Within rSCAN, Ge7Si3 (R3m) (at 2 GPa) is found to have a volume of 21.5 Å³ per atom. La2Al2I (P63/mmc) was studied in PET-OMat-S (machine-learned potential), where its volume equals 29.7 Å³ per atom. As measured, it has a volume of 29.14 Å³/atom (diffraction). Sn3PtSe8 (C2/m) was studied in rev-vdW-DF2, where its volume equals 25.0 Å³ per atom. Within DFT (r2SCAN), ordered Hg₀.₅Zn₀.₅Se₀.₅Te₀.₅ (R3m) (-3% biaxial strain parallel to (10-10)) is found to have a volume of 28.1 Å³ per atom. ordered PbSn₂S₀.₅Se₂.₅ (Cm) (uniaxial strain ∥ [001]: -1%) was studied in MACE-MPA-0 (machine-learned potential), where its volume equals 28.0 Å³ per atom. ordered Hf₀.₄Ti₀.₆N (C2/m) (-1% biaxial strain parallel to (001)) was studied in DFT (r2SCAN), where its volume equals 10.3 Å³ per atom. ZrGeO₄ (zirconium germanate) (Cmmm) (at 6 GPa) was studied in PW91, where its volume equals 11.1 Å³ per atom. Experiment gives ZrGeO4 (I41/a) at ambient pressure a volume of 10.41 Å³/atom (diffraction). CoGe₂Pd₃Si₂ (Pm) was studied in MACE-MPA-0 (machine-learned potential), where its volume equals 14.7 Å³ per atom. Within vdW-DF-cx, AsBiSe₂ (P3m1) is found to have a volume of 26.8 Å³ per atom. CuF₄P (Cmmm) (at 12 GPa) was studied in DFT (PBEsol), where its volume equals 11.2 Å³ per atom. Ag₆F₁₈TiV₂ (P1) was studied in PBE+U, where its volume equals 16.4 Å³ per atom. L12 PdAu3 (Pm-3m) was studied in CHGNet 0.3.0 (machine-learned potential), where its volume equals 17.4 Å³ per atom. InN₄Sc₂Y (I-4m2) (uniaxial strain ∥ [110]: +1.6%) was studied in DFT (PBEsol), where its volume equals 12.5 Å³ per atom. Ge₂PbSnTe₅ (P3m1) was studied in rev-vdW-DF2, where its volume equals 30.3 Å³ per atom. Within PET-MAD-S 1.6 (machine-learned potential), BIn₃P₄ (P-43m) (at 2 GPa) is found to have a volume of 20.9 Å³ per atom. B₂N₃Sb (P-3m1) was studied in rev-vdW-DF2, where its volume equals 12.2 Å³ per atom. rutile-type calcium bromide (at 2 GPa) was studied in DFT (PBE), where its volume equals 32.3 Å³ per atom. In the lab, CaBr2 (Pnnm) at ambient pressure shows a volume of 32.74 Å³/atom (diffraction). Within GFN1-xTB (tight binding), ordered In₀.₅Ga₀.₅N (Cm) is found to have a volume of 14.9 Å³ per atom. Within DFT (PBEsol), Be2TaVC2 (P-6m2) (-0.75% biaxial strain in the (10-10) plane) is found to have a volume of 8.5 Å³ per atom. LaORbSe (Pmm2) was studied in DFT (PBEsol), where its volume equals 31.2 Å³ per atom. Within PBE+D3(BJ), S₂Se₂SnTa (P3m1) is found to have a volume of 21.5 Å³ per atom. Within DFT (PBEsol), BaSi₂ (barium disilicide) (P6/mmm) is found to have a volume of 24.1 Å³ per atom. As measured, BaSi2 (P6/mmm) has a volume of 26.87 Å³/atom (diffraction). C₅Hf₈ (R-3m) (-1% biaxial strain parallel to (0001)) was studied in DFT (PBEsol), where its volume equals 14.8 Å³ per atom. Li₁₃Sn₅ (P-3m1) (uniaxial strain ∥ [1-100]: +1.6%) was studied in PET-OMAD-S (machine-learned potential), where its volume equals 17.6 Å³ per atom. In experiments on unstrained Li13Sn5 (P-3m1), the volume is 18.20 Å³/atom (diffraction).